First-principles data

Within r2SCAN + spin-orbit coupling, Na₂Mg₂(C₂O₄)₃·2H₂O (space group No. 14) is found to have a r2SCAN band gap with spin-orbit coupling of 4.16 eV.
Within r2SCAN + spin-orbit coupling, Bi₂SrO₆ (space group No. 162) is found to have a r2SCAN band gap with spin-orbit coupling of 1.81 eV. As measured, it has a band gap of 1.93 eV (PbSb2O6 type).
C₁₈H₁₂N₆O₄Zn (space group No. 5) was studied in r2SCAN + spin-orbit coupling, where its r2SCAN band gap with spin-orbit coupling equals 3.63 eV.
C22H14N2 (space group P-1) was studied in r2SCAN + spin-orbit coupling, where its r2SCAN band gap with spin-orbit coupling equals 2.54 eV.
Within r2SCAN + spin-orbit coupling, Mo₂AlAgO₈ (space group No. 15) is found to have a r2SCAN band gap with spin-orbit coupling of 3.09 eV.
Rb2AuI (space group R-3m) was studied in r2SCAN + spin-orbit coupling, where its r2SCAN band gap with spin-orbit coupling equals 3.22 eV.
Al₂SrO₄ (space group No. 40) was studied in r2SCAN + spin-orbit coupling, where its r2SCAN band gap with spin-orbit coupling equals 4.51 eV. Measurements on Al2SrO4 (P21) find a band gap of 6.5 eV.
ScLiSeS (space group No. 160) was studied in r2SCAN + spin-orbit coupling, where its r2SCAN band gap with spin-orbit coupling equals 1.44 eV.
gamma-NaAsSe₂ was studied in r2SCAN + spin-orbit coupling, where its r2SCAN band gap with spin-orbit coupling equals 1.33 eV. As measured, it has a band gap of 1.75 eV (powder, optical absorption edge).
Within r2SCAN + spin-orbit coupling, ThGa₂Br₆ (space group No. 58) is found to have a r2SCAN band gap with spin-orbit coupling of 2.80 eV.
Within r2SCAN + spin-orbit coupling, ZnRb₄H₆ (space group No. 8) is found to have a r2SCAN band gap with spin-orbit coupling of 3.53 eV.
C₁₀H₁₆O (space group No. 4) was studied in r2SCAN + spin-orbit coupling, where its r2SCAN band gap with spin-orbit coupling equals 4.14 eV.
Within r2SCAN + spin-orbit coupling, TiGeTe6 (space group C2/m) is found to have a r2SCAN band gap with spin-orbit coupling of 0.33 eV.
RbScCl4 (space group Pbcn) was studied in r2SCAN + spin-orbit coupling, where its r2SCAN band gap with spin-orbit coupling equals 4.46 eV.
Within r2SCAN + spin-orbit coupling, BiKTe₂ (space group No. 166) is found to have a r2SCAN band gap with spin-orbit coupling of 0.70 eV.
Within r2SCAN + spin-orbit coupling, InScSeS (space group No. 160) is found to have a r2SCAN band gap with spin-orbit coupling of 0.57 eV.
Within r2SCAN + spin-orbit coupling, CsNbB2O6 (space group Pmn21) is found to have a r2SCAN band gap with spin-orbit coupling of 3.81 eV.
Within r2SCAN + spin-orbit coupling, AcZn₂KF₈ (space group No. 82) is found to have a r2SCAN band gap with spin-orbit coupling of 5.87 eV.
Within r2SCAN + spin-orbit coupling, AlScTeO₆ (space group No. 163) is found to have a r2SCAN band gap with spin-orbit coupling of 4.01 eV.
Within r2SCAN + spin-orbit coupling, SrInSnH (space group P3m1) is found to have a r2SCAN band gap with spin-orbit coupling of 0.48 eV.
2H-SiC was studied in r2SCAN + spin-orbit coupling, where its r2SCAN band gap with spin-orbit coupling equals 2.65 eV. Measurements on it find a band gap of 3.2 eV (2H).
Within r2SCAN + spin-orbit coupling, Cs3RhCl6 (space group C2/m) is found to have a r2SCAN band gap with spin-orbit coupling of 2.19 eV.
Ta2O3(SeO3)2 (space group P21/c) was studied in r2SCAN + spin-orbit coupling, where its r2SCAN band gap with spin-orbit coupling equals 3.58 eV.
K2Ga3 (space group I4/mmm) was studied in r2SCAN + spin-orbit coupling, where its r2SCAN band gap with spin-orbit coupling equals 0.54 eV.